SnGeO2 in P4/nmm, No. 129 (ε_biax = -0.8% in the (001) plane) was studied in rev-vdW-DF2, where its calculated VBM–CBM gap equals 0.8 eV.
In2PSb in P3m1, No. 156 was studied in SevenNet-l3i5 (machine-learned potential), where its stiffness matrix element C44 equals 16.43 GPa, its ν_VRH equals 0.312, its Vickers hardness HV from an empirical formula equals 2.797 GPa, its longitudinal sound speed in the polycrystalline material equals 3.674 km s⁻¹, its transverse wave speed cT in a polycrystalline solid equals 1.921 km s⁻¹ and its θD from the mean sound velocity equals 202.3 K.
SnGeO4 in Cmmm, No. 65 was studied in PBE, where its calculated direct gap Eg,dir equals 0.628 eV.
Within PBE, Fe6BP in C2, No. 5 is found to have an atomic volume of 10 Å^3/atom.
KLiTa2O6 in R3, No. 146 (at 6 GPa) was studied in PBEsol, where its calculated direct gap Eg,dir equals 2.994 eV.
AlAs was studied in PBEsol, where its calculated VBM–CBM gap equals 1.3 eV. Experimentally, it has a band gap of 2.16 eV (approximate).
InGaSb2 in P3m1, No. 156 (ε_biax = -2.4% in the (10-10) plane) was studied in PBEsol, where its c lattice constant equals 7.178 Å, its ρ_calc equals 5.799 g/cc, its mean NN distance equals 2.666 Å, its shortest bond length from Sb to its first coordination sphere equals 2.621 Å, its longest Sb–neighbour distance in the first coordination sphere equals 2.780 Å and its lattice strain Δd/d0 of the (10-10) planes equals 1.903 %.
VSi2 in I4/mmm, No. 139 was studied in optB88-vdW (remark: without LO-TO splitting), where its ω_max(Γ) equals 387 cm-1.
Cs2Pb2Br5I in Cmmm, No. 65 was studied in LDA, where its atomic volume equals 40 Å^3/atom.
Within PBEsol, TiCrN2 in P-3m1, No. 164 is found to have a magnetic moment per atom of 0.6 μB/atom.
Within MACE-MPA-0 (machine-learned potential), Sr2AsVO6 in P4/mmm, No. 123 is found to have an atomic volume of 12 Å^3/atom.
Within PET-OMat-S (machine-learned potential), Zr3In2Ga3 in P-6m2, No. 187 (remark: without LO-TO splitting) is found to have an ω_max(Γ) of 219 cm-1.
TiMo2ReS8 in Pmm2, No. 25 (ε_biax = +1% in the (010) plane, all other strains zero) was studied in PBE+D3(BJ), where its mean NN distance equals 2.396 Å, its shortest bond length from Re to its first coordination sphere equals 2.390 Å and its longest Re–neighbour distance in the first coordination sphere equals 2.395 Å.
wurtzite CdTe in P63mc, No. 186 was studied in LDA, where its atomic volume equals 33 Å^3/atom. Experiment gives CdTe (F-43m) a volume of 34.01 Å³/atom (diffraction).
Within PBE, LiCaTl2 in F-43m is found to have an atomic volume of 27 Å^3/atom.
CdSiN2 in P-6m2, No. 187 was studied in PBE+D3(BJ), where its atomic volume equals 14 Å^3/atom.